First-principles data

Formula & Symmetry & Case & Theory & Remark & Result & observed \\
\hline
reaction AsHBr(g) + e⁻ → AsBr(g) + H⁻(g) & - & - & CCSD(T)//ωB97X-D3(BJ) & not checked against measurements & thermochemical reaction threshold ΔE(0 K) 2.00 eV & - \\
N(CH$_3$)$_2$ transfer from adsorbed Al(N(CH$_3$)$_2$)3 to the Al/Ni-terminated NiAl(110) surface to leave adsorbed Al(N(CH$_3$)$_2$)2 & - & - & harmonic transition-state theory on rev-vdW-DF2 & this method missed its lab check on barriers & log10 k$_{fwd}$ (s⁻¹) at 200 °C 6.1; log10 k$_{fwd}$ (s⁻¹) at 300 °C 7.3; log10 k$_{fwd}$ (s⁻¹) at 400 °C 8.2; log10 k$_b$ (s⁻¹ per site, unit coverages) at 300 °C 10.2; log10 of the probability of reaction per surface impingement from the gas at 300 °C 0.0 & - \\
CH$_2$F + F channel of gas-phase CH$_2$F$_2$ dissociation & - & - & PBE0-D3(BJ)//ωB97X-D3(BJ) & not checked against measurements & bond dissociation energy at 0 K 4.97 eV & - \\
non-crystalline In–Ga–Zn oxide with [In]:[Ga]:[Zn] = 4:2:3 & - & In atom (neighbours O at 2.11, 2.12, 2.19, 2.21, 2.25 and 2.44 Å; nearest metal Ga at 3.10 Å; 4.38 Å from the defect) at an O vacancy (charge +1; the missing O was bonded to 1 In, 1 Ga and 1 Zn; nearest metals Ga at 1.7 Å, In at 2.3 Å, Zn at 2.4 Å, In at 2.9 Å and Zn at 3.2 Å) & LAK on r²SCAN geometries & a learned potential made the glass; it may ionize in a larger cell; this form is never the stable one in HSE06 & site-projected s spin magnetisation (PAW sphere) 0.002 electrons; l = 1 projected spin population in the atom's PAW augmentation sphere 0.000 electrons; d component of the site-projected spin magnetisation (PAW sphere) 0.000 electrons & - \\
the reaction BCl2* → BCl* + Cl* on Mo(110) & - & - & optB88-vdW//rev-vdW-DF2 & not checked against measurements & ΔE$_{rxn}$ (species adsorbed separately) -1.17 eV & - \\
wurtzite Al$_{0.75}$Sc$_{0.25}$N with oxygen substituted on 6.25% of anion sites and a compensating cation-vacancy concentration of 2.08% of cation sites & - & no applied stress, one quasirandom Al$_{35}$Sc$_{12}$N$_{45}$O$_3$ supercell, single-domain homogeneous reversal by way of the h-BN-type structure & HSE06 on r²SCAN+rVV10 geometries & - & calculated E$_g$ (at the transition state) 3.42 eV & - \\
Nb$_3$Se$_4$ & #176 & after r2SCAN structural relaxation & HSE06 & - & mean Fermi velocity v$_F$ 3.78 ×10⁵ m/s & - \\
Pd$_2$Sn & #62 & c > a > b & r2SCAN & - & lattice parameter a 5.699 Å; b-axis lattice constant 4.337 Å; unit-cell parameter c 8.160 Å & a = 5.65, b = 4.31, c = 8.12 Å (on the paper's own axes) \\
non-crystalline In–Ga–Zn oxide with [In]:[Ga]:[Zn] = 10:1:1 & - & O atom (bonded to 3 In; to 4 In without the defect; 2.24 Å from the defect) at an O vacancy (charge +2; the missing O was bonded to 3 In; nearest metals In at 1.9 Å, In at 2.2 Å, In at 2.6 Å, In at 3.5 Å and In at 3.7 Å) & r2SCAN & not checked against measurements; a learned potential made the glass; the structure isn't a minimum in HSE06; includes a lasting rearrangement of the glass; without the cell's charged background, about 0.2 eV higher per unit of positive charge; with the core hole its sign may differ & O 1s binding energy shift without final-state effects, relative to the O average in the defect-free film -0.36 eV; initial-state chemical shift of the O 1s XPS binding energy from the same atom's defect-free value -0.22 eV & - \\
Si0.5Ge0.5(100)-(2×1), with one H on each dimer atom & - & etch step (*Ge)(*GeH)(*Si)SiH + HCl(g) → (*Ge)(*Si)SiHCl + *GeH2 (HCl breaking the Si-Ge dimer bond), at a site where one Si atom starts bonded to H at 1.49, Si at 2.36, Ge at 2.40, Ge at 2.45 Å, 1.22 nm² cell & HSE06-D3(BJ)//r²SCAN+rVV10 & not checked against measurements; one random arrangement of the alloy & energy of adsorption before the reaction step (negative if bound) -0.20 eV; E(product) − E(separated reactants) -0.89 eV & - \\
gaseous SiCpCl & - & name: chloro(cyclopentadienyl)silicon & ωB97M-V without VV10//ωB97X-D3(BJ) & - & μ$_{tot}$ 2.29 D & - \\
otherwise H-passivated Si(110) surface & - & reaction SiCl4(g) → SiCl3* + Cl* (dissociative adsorption) at two bonded surface atoms (bare Si and bare Si), 1.25 nm² surface cell & HSE06-D3(BJ)//r²SCAN+rVV10 & not checked against measurements & energy of adsorption before reaction, with negative values for bound states -0.52 eV; energy of the product relative to the separated reactants -2.47 eV & - \\